Simulation summary

r²SCAN predicts that a (001)-oriented slab of aluminium nitride (AlN) (~8 Å thick) has a calculated band gap of 3.8 eV. DFT-LDA gives the (111) surface of Te in Pm-3m (3.6 Å film) a calculated band gap of 0.0 eV. Experimentally, bulk Te (P3121) has a band gap of 0.33 eV. GGA-PBE predicts that rhombohedral lithium orthotellurate (Li6TeO6) in R-3, rhombohedral has a calculated band gap of 2.7 eV. HSE gives the (11-20) facet of rhombohedral ordered Si0.5Ge0.25Sn0.25 in R3m, rhombohedral (8.2-Å-thick slab passivated with hydrogen) a calculated band gap of 1.8 eV. AM05 predicts that the (110) facet of tetragonal magnesium chromate(VI) (MgCrO4) in I4_1/amd, tetragonal (slab thickness = 4.7 Å) (remark: doubtful) has a calculated band gap of 2.0 eV. HSE06@PBE gives the (110) facet of B1 muriate of potash (slab thickness = 11.0 Å) a calculated band gap of 5.6 eV. Experiment gives bulk KCl (NaCl type, Fm-3m) a band gap of 8.5 eV. HSE03 predicts that orthorhombic disodium trisulfide (Na2S3) in Cmc2_1, orthorhombic has a calculated band gap of 2.0 eV. r²SCAN gives cubic LiSc2Pt in Fm-3m, cubic a calculated band gap of 0.0 eV. HSE06@PBE predicts that the (100) facet of orthorhombic ordered Sn0.5Si0.5O2 in Pmn2_1, orthorhombic (slab thickness = 9.0 Å) has a calculated band gap of 2.0 eV. revPBE predicts that monoclinic Cd3Zn3Se3TeS2 in Cm, monoclinic has a calculated band gap of 0.9 eV. HSE06@PBE gives the (10-10) surface of Al5InN6 in P31m (9.6 Å film) a calculated band gap of 3.6 eV. HSE06@PBE gives the (110) surface of zinc-blende SiGe in F-43m (7.9 Å film, hydrogen-capped) a calculated band gap of 1.8 eV. As measured, Si0.5Ge0.5 (alloy, amorphous) has an optical gap of 1.45 eV (film, hydrogenated a-Si,Ge:H, about 50 at.% Ge, glow discharge, Tauc plot). GGA-PBEsol gives the (11-20) facet of trigonal ordered Mg0.25Zn0.75O in P3m1, trigonal (slab thickness = 6.5 Å) a calculated band gap of 1.8 eV. In experiments on Mg0.25Zn0.75O (alloy, wurtzite, P63mc), the band gap is 3.8 eV (film, 300 K, optical absorption). HSE06@PBE predicts that trigonal ordered GaTe0.25Se0.375S0.375 in P3m1, trigonal has a calculated band gap of 0.8 eV. r²SCAN predicts that the (100) facet of orthorhombic Ta3WN4 in Imm2, orthorhombic (slab thickness = 7.3 Å) has a calculated band gap of 0.0 eV. GW (G0W0@PBE) gives monoclinic ordered BiSbSe1.5Te1.5 in Pm, monoclinic a calculated band gap of 0.7 eV. GGA-PBEsol gives the (11-20) facet of rhombohedral AlB4As5 in R3m, rhombohedral (slab thickness = 5.3 Å) a calculated band gap of 0.0 eV. HSE predicts that a (100) film of Cu3Sb (about 9 Å thick, with Ag for the outermost Cu) has a calculated band gap of 0.0 eV. RPBE gives the (10-10) facet of hexagonal NbReSi in P-62m, hexagonal (slab thickness = 17.8 Å) a calculated band gap of 0.0 eV. As measured, bulk NbReSi (FeTiSi type (oI36), Ima2) has a band gap of 0 eV (a metal, no gap). HSE06@PBE gives the (11-20) facet of trigonal Pb3SSeTe in P3m1, trigonal (slab thickness = 6.4 Å) a calculated band gap of 0.8 eV. HSE06@PBE predicts that monoclinic ordered Mg0.25Cd0.25Zn0.5O in Cm, monoclinic has a calculated band gap of 2.3 eV. HSE06@PBE predicts that Ta2O5 in Pmmn has a calculated band gap of 4.1 eV. Experiment gives Ta2O5 (phase not stated) a band gap of 4.0 eV. GGA-PBE gives tetragonal zinc(II) sulfate (ZnSO4) in I-4, tetragonal a calculated band gap of 4.5 eV. DFT-LDA predicts that a free-standing 2D crystal of monoclinic ordered SnS1.25Se0.75 in Pm, monoclinic (2-layer stack) has a calculated band gap of 0.7 eV. When bulk SnS1.25Se0.75 (alloy, P-3m1) is measured, the optical gap is 1.71 eV (300 K, piezoreflectance). HSE predicts that the (001) facet of monoclinic ordered Zr0.5Ti0.5O2 in P2/c, monoclinic (slab thickness = 10.2 Å) has a calculated band gap of 3.8 eV. In experiments on bulk Zr0.5Ti0.5O2 (alloy, Pbcn), the band gap is 3.65 eV (diffuse reflectance at room temperature). GGA-PBE gives trigonal K2NaCl3 in P-3m1, trigonal a calculated band gap of 5.0 eV. AM05 gives the (110) facet of anatase hafnium(IV) oxide in I4_1/amd, tetragonal (slab thickness = 7.1 Å) a calculated band gap of 3.5 eV. Experimentally, bulk HfO2 (amorphous) has a band gap of 5.7 eV (electron energy loss spectroscopy). PBEsol+D3 predicts that the (11-20) facet of trigonal Ga2AlPAs2 in P3m1, trigonal (slab thickness = 5.9 Å) has a calculated band gap of 0.3 eV. GGA-PBEsol predicts that monoclinic HfGeSn4N8 in Pm, monoclinic has a calculated band gap of 0.5 eV. GGA-PBEsol predicts that a sheet of HfSnSeSTe2 has a calculated band gap of 0.0 eV. GGA-PBE gives Cd5Se4Te in I-4m2 a calculated band gap of 0.4 eV. When CdSe0.8Te0.2 (alloy, P63mc) is measured, the band gap is 1.56 eV (film, optical absorption). PBE+D3(BJ) gives a free-standing 2D crystal of monoclinic ordered W0.5Mo0.5O2 in Cm, monoclinic (2-layer stack) a calculated band gap of 1.0 eV.